formula	symmetry	case	functional	remark	computed band gap [eV]	experiment
Mg4Sb2O9	P-3c1	-	r2SCAN	-	3.3	-
indium(II) telluride	C2/m	-	PBE0	doubtful: the step to a band edge, which was taken from another method's bands, may not hold here	1.1	InTe (I4/mcm): band gap = 0.22 eV (polycrystal, optical absorption)
SnGe	R3m	-	RPBE	-	0.0	-
ferroelectric lithium metaniobate	R3c	-1.5% biaxial strain in the (10-10) plane	LDA	-	3.3	unstrained LiNbO3 (R3c): optical gap = 3.81 eV (optical absorption)
B2 silver monochloride	-	-	HSE06@PBE	-	2.0	AgCl (Fm-3m): band gap = 3.28 eV
TaNbMo2	P2/m	-	TPSS	-	0.0	-
magnesium silicon nitride	R3m	-	HSE06	-	2.7	MgSiN2 (Pna21): band gap = 5.6 eV (X-ray emission and absorption)
ZrSi2O6	C222	on the lattice of GeSi2O6	LDA	-	4.2	-
AlBN2	Pmm2	at 6 GPa	PBE0	doubtful: the step to a band edge, which was taken from another method's bands, may not hold here	4.6	-
SiCO4	P21	+1.2% biaxial strain in the (001) plane	WC	-	6.2	-
yellow thallous iodide	-	-	GLLB-SC	-	3.6	band gap = 2.87 eV (single crystal, 2 K, polarised reflectance)
Bi4PO4I	C2/m	+1.5% biaxial strain in the (001) plane	revPBE+D3(BJ)	-	0.3	-
antifluorite dirubidium sulfide	-	at 6 GPa	r2SCAN	-	2.7	-
LuYSn6	P4/mmm	-	PW91	-	0.0	-
AlB3N4	Imm2	-	HSE03	-	3.7	-
BaFe2SnO6	R32	-	PBEsol	-	0.0	-